PET-MAD-S 1.6 (machine-learned potential) predicts that ordered W0.5Mo0.5PAs (Cm, no. 8) has a volume of 16.0 Å3/atom.
DFT (PBE) gives rock-salt YN (Fm-3m, no. 225) a volume of 14.7 Å3/atom. In experiments on YN (Fm-3m), the volume is 14.65 Å³/atom (diffraction).
PET-OMAD-S+D3(BJ) (machine-learned potential) predicts that InSb3S6 (R3m, no. 160) has a volume of 21.9 Å3/atom.
DFT (PBEsol) predicts that RuHfSn2O6 (P4/mmm, no. 123) (under 4 GPa) has a volume of 12.6 Å3/atom.
DFT (PBE) gives CaSr2O3 (P-3m1, no. 164) (+2.4% biaxial strain parallel to (0001)) a volume of 17.0 Å3/atom.
r2SCAN meta-GGA predicts that Nb5B6 (Cmmm) has a volume of 10.8 Å3/atom.
PET-OMAD-S (machine-learned potential) predicts that Cd2SSe (R3m) has a volume of 26.4 Å3/atom.
r2SCAN meta-GGA predicts that Sn2Cu2AuNi3 (Pm, no. 6) has a volume of 14.0 Å3/atom.